magnesium boron nitride (Mg<sub>3</sub>BN<sub>3</sub>) (P4/mmm), -2% biaxial strain in the (001) plane by DFT (r2SCAN) (remark: without LO-TO splitting) -> top optical phonon 1792 cm⁻¹
ordered Ga<sub>0.5</sub>Al<sub>0.5</sub>As<sub>0.5</sub>Sb<sub>0.5</sub> (P3m1), at 2 GPa by DFT (r2SCAN) (remark: without LO-TO splitting) -> top optical phonon 339 cm⁻¹
ordered Cd<sub>0.75</sub>Zn<sub>0.25</sub>Se<sub>0.75</sub>Te<sub>0.25</sub> (P3m1) by PET-MAD-S 1.6 (machine-learned potential) (remark: without LO-TO splitting) -> top optical phonon 215 cm⁻¹
Sr2PdIn3 (Cm) by PET-OMat-S (machine-learned potential) (remark: without LO-TO splitting) -> top optical phonon 138 cm⁻¹
ordered Mg<sub>0.5</sub>Zn<sub>0.5</sub>S<sub>0.625</sub>Se<sub>0.375</sub> (P3m1) by PET-MAD-S 1.6 (machine-learned potential) (remark: without LO-TO splitting) -> top optical phonon 400 cm⁻¹
Z phase (NbCrN) by MACE-MPA-0 (machine-learned potential) (remark: without LO-TO splitting) -> top optical phonon 525 cm⁻¹
ordered CdSnAs<sub>0.5</sub>Sb<sub>1.5</sub> (C2), -1.5% uniaxial strain along [100] by DFT-PBEsol (remark: without LO-TO splitting) -> top optical phonon 208 cm⁻¹
gallium niobate (GaNbO<sub>4</sub>) (C2/m), +4.5% biaxial strain in the (010) plane, other dimensions held by DFT (r2SCAN) (remark: without LO-TO splitting) -> top optical phonon 837 cm⁻¹
carbon dioxide (CO<sub>2</sub>) (C2), -3% biaxial strain in the (001) plane, other dimensions held by DFT (r2SCAN) (remark: without LO-TO splitting) -> top optical phonon 1375 cm⁻¹ [lab value: CO2 (alpha-CO2 (cubic), Pa-3): highest zone-centre phonon = 2344 cm⁻¹ (film, 65 K, infrared transmission spectroscopy)]
RbMgBi (P4/nmm), -2.25% biaxial strain in the (110) plane by hybrid DFT (HSE06) (remark: without LO-TO splitting) -> top optical phonon 250 cm⁻¹
HfSi<sub>5</sub>C<sub>6</sub> (R3), +3% biaxial strain in the (0001) plane, other dimensions held by DFT-PBEsol (remark: without LO-TO splitting) -> top optical phonon 804 cm⁻¹
ordered Si<sub>0.5</sub>Sn<sub>0.5</sub> (P-6m2), +1% biaxial strain in the (0001) plane by DFT (r2SCAN) (remark: without LO-TO splitting) -> top optical phonon 438 cm⁻¹